Calculated properties

compound; space group; system; method; remark; result; observed
ordered HfSe0.5Te1.5; Pm; -; r2SCAN meta-GGA; -; density of states within about 0.2 eV of the Fermi level 0.105 states/eV per atom; -
ScSeCl; Pmmn; 2D sheet, 3L; DFT-LDA; -; ionization energy 6.07 eV; -
Zr8N3O2; C2/m; (110) slab, slab thickness = 11.0 Å; r2SCAN meta-GGA; -; "mean distance to the nearest neighbour 2.214 Å; distance between the film's outermost nuclei 9.318 Å; shortest distance between two atoms 2.139 Å"; -
Sc5InN6; P2/m; Al substituting for Sc (site 3 of 3), 1 in 10; DFT (PBEsol); -; substitution energy 2.14 eV; -
Sc2VAsO8; I-4m2; -; DFT (PBEsol); -; "hole mass (harmonic mean over directions) 3.656 m_e; shear modulus (Hill average) 60.49 GPa; Young's modulus (Hill average) 161.0 GPa; elastic constant C11 264.6 GPa; elastic constant C12 69.08 GPa; elastic constant C13 111.0 GPa"; -
NbVO5; Pnma; substitutional Bi on the Nb site (Bi_Nb), substituted fraction x = 1/4; PBEsol0; -; "calculated widest gap near the Fermi level 3.828 eV; calculated gap between filled and empty levels 3.828 eV"; -
Ga5PAs4; Imm2; (100) surface, 6.0 Å film; PBEsol+D3(BJ); -; ionization energy 5.10 eV; -
SrCa8Mg4; I4/mmm; -; rMS-RPBEl; -; density of states within about 0.4 eV of the Fermi level 0.957 states/eV per atom; -
KFeGaH6; C2; -; HSE06 hybrid DFT; -; calculated band gap 3.50 eV; -
Pd2Cu3Ga8; Cmmm; -; r2SCAN meta-GGA; doubtful: the k-mesh, or the interpolation on it, may be too coarse; "lattice constant a 8.167 Å; lattice constant b 12.33 Å; lattice constant c 4.058 Å"; -
PdPt3P2Te6; C2/m; -; r2SCAN+D3(BJ)-ATM; -; "density of states within about 0.4 eV of the Fermi level 0.324 states/eV per atom; energy of mixing from Pd2PTe3 and Pt2PTe3 in the P-3m1 structure 3.960 meV/atom"; -
M-YTaO4; C2/c; -; r2SCANh; -; "calculated widest gap near the Fermi level 5.456 eV; calculated gap between filled and empty levels 5.456 eV"; optical gap 5.0 eV (single crystal, absorption edge from Tauc plots of polarized transmittance)
Ba2PdAg3Sb4; P-4m2; neutral native Ag interstitial (Ag_i), vs. pure elements, 30 atoms/cell; r2SCAN+SOC; doubtful: it includes the strain energy of another functional's geometry; formation energy 0.85 eV; -
Pd3Bi2MnO8; P-1; -; HSE06 hybrid DFT; -; "density of states within about 0.4 eV of the Fermi level 0.019 states/eV per atom; largest spin moment on one atom 2.842 μB"; -
Fe5Pt4Pd; P2/m; (110) slab, slab thickness = 4.6 Å; HSE06 hybrid DFT; -; work function 4.89 eV; -
Zr4Co; Ibam; (110) surface, 10.9 Å film; HSE06 hybrid DFT; -; calculated band gap 0.00 eV; -